First-principles data

Crystal & Symmetry & System & Functional & Remark & Atomic volume [Å³ per atom] & observed \\
\hline
CuZn & Pmmn & - & vdW-DF-cx & - & 12.4 & CuZn (Pm-3m): volume 12.77 Å³/atom (diffraction) \\
F2 O1 & #62 & - & vdW-DF-cx & - & 15.3 & - \\
Cs2 Ge1 Mg1 & #63 & - & PBEsol & - & 40.7 & - \\
Ga2 Rh1 V5 & #115 & - & r²SCAN & - & 13.4 & - \\
C₁₇H₁₃F₃O₅S & #2 & at 2 GPa & HSE06+D3(BJ) & doubtful: the cell isn't fully relaxed & 9.1 & C17H13F3O5S (P-1) at ambient pressure: volume 10.85 Å³/atom (273 K, diffraction) \\
FeCo2Ni9 & P4/mmm & at 2 GPa & EAM (force field) & - & 10.9 & - \\
Cu1 Mn1 O3 Se1 Sr2 & #129 & - & r²SCAN & - & 15.4 & - \\
Au1 S2 Tl1 & #63 & - & r²SCAN & - & 28.9 & - \\
Ag2 As2 Ba1 & #139 & at 2 GPa & PBEsol & - & 22.0 & Ag2 As2 Ba1 (I4/mmm) at ambient pressure: volume 23.02 Å³/atom (295 K, diffraction) \\
KCaClBr2 & Cmcm & - & PET-MAD-S 1.6 (machine-learned potential) & - & 30.8 & - \\
As2 Mg1 O6 & #113 & - & SCAN & - & 9.7 & - \\
Mg3Y3Hg3TlIn2 & Imm2 & - & r²SCAN & - & 23.7 & - \\
As2 Mg3 O8 & #64 & - & PBEsol & - & 10.8 & - \\
Bi2TeO6 & Cmce & - & r²SCAN & - & 13.4 & - \\
Pb2 S3 Sn1 & #59 & - & r²SCAN & - & 26.6 & - \\
YbOCl & R-3m & -2% uniaxial strain along [11-20] & r2SCAN+D3(BJ) & - & 17.8 & - \\
Au1 Cs2 Cu1 Te2 & #12 & - & PBEsol & - & 41.9 & - \\
Hg4 Pb1 S3 Te2 & #139 & - & r²SCAN & - & 25.3 & - \\
PX-phase PbTiO₃ & - & at 10 GPa & PBEsol & - & 12.8 & PbTiO3 (I4/m) at ambient pressure: volume 14.65 Å³/atom (293 K, diffraction) \\
Cr2 Hg1 O4 & #141 & - & PBEsol & - & 11.5 & Cr2 Hg1 O4 (Fd-3m): volume 11.53 Å³/atom (293 K, diffraction) \\
Co4 Cr3 Fe1 & #25 & - & PET-OMat-S (machine-learned potential) & - & 10.6 & - \\
body-centered tetragonal BN & - & - & r²SCAN & - & 6.2 & BN (F-43m): volume 5.91 Å³/atom (diffraction) \\
Cu1 Pd1 Sb4 & #123 & - & r²SCAN & - & 23.8 & - \\
Fe5 Ru4 Si3 & #44 & - & HISS & - & 12.3 & - \\